Simulation summary

## BaCu2InS4 (space group I-42m)
r2SCAN results
volume: 22.3 Å³ per atom

## MgLa2Al (space group Fm-3m), on the lattice of MgY2Al
HSE06 results
D(E) averaged from about 0.2 eV below to about 0.2 eV above E_F: 0.529 states/eV per atom
mean carrier speed at the Fermi energy: 4.314 10⁵ m/s

## β-tricalcium dinitride
LDA results
remark: doubtful: it includes the strain energy of another functional's geometry
E_f: -1.10 eV atom⁻¹
measured: Ca3N2 (Ia-3): formation enthalpy = -431 kJ/mol, or -0.893 eV/atom (298 K, Barin thermochemical tables)

## PbSnS2 (space group R-3m)
r2SCAN results
volume: 25.6 Å³ per atom

## Li4SrP2 (space group R-3m)
LDA results
theoretical E_g^dir: 1.731 eV

## WGeSi (space group P4/mmm)
LDA results
remark: doubtful: it includes the strain energy of another functional's geometry
E_f: -0.20 eV atom⁻¹

## Sn3STe5 (space group P3m1)
LDA results
D(E) averaged from about 0.2 eV below to about 0.2 eV above E_F: 0.529 states/eV per atom

## Ti4W (space group I4/m)
vdW-DF-C09 results
remark: doubtful: it includes the strain energy of another functional's geometry
E_f: 0.01 eV atom⁻¹

## SrNiIn3 (space group Fmm2)
HSEsol results
volume: 23.6 Å³ per atom

## AgZn2InO4 (space group I-42m), -3% uniaxial strain along [110]
HSE06 results
volume: 13.8 Å³ per atom

## Ga2BiSbS8 (space group Cmmm)
PBEsol results
lowest optical-branch frequency at the BZ center (negative for an imaginary mode): -103.0 cm-1

## PdPt4Ag4 (space group I4/mmm)
SG4 results
volume: 15.5 Å³ per atom